{"formula": "Rh2In3As", "sg": "Fmm2", "xc": "r2SCAN", "mean atomic volume [Å3/atom]": 18.8}
{"formula": "Ta9S", "sg": "P4/mmm", "xc": "r2SCAN+D4", "crystal density [g cm⁻³]": 15.84, "signed distance to the hull of all other phases (positive above) [meV per atom]": 175, "density of states at the Fermi level [per eV per atom]": 0.94}
{"formula": "Cu5Sn4", "sg": "P1", "xc": "r2SCAN", "calculated band-gap energy [eV]": 0.00}
{"formula": "Ag2BeSnSe4(110) surface", "sg": "I-4", "xc": "the study of adsorption in HSE06+D4 (starting from r2SCAN+rVV10's structures)", "ΔE_S* (HSE06+D4) [eV]": -0.33}
{"formula": "Ba4Zr3TeO12", "sg": "Im-3m", "xc": "r2SCAN", "calculated band-gap energy [eV]": 2.00}
{"formula": "CuSb4I11Br8Cl24", "sg": "P-1", "xc": "rev-vdW-DF2", "mean atomic volume [Å3/atom]": 33.2}
{"formula": "KGe3TaO9", "sg": "P-6c2", "xc": "r2SCAN", "mean atomic volume [Å3/atom]": 15.4, "observed": "volume = 15.25 Å³/atom (diffraction)"}
{"formula": "CaY5RuIr3Ge2Si4", "sg": "Cm", "xc": "r2SCAN", "bulk modulus K [GPa]": 110}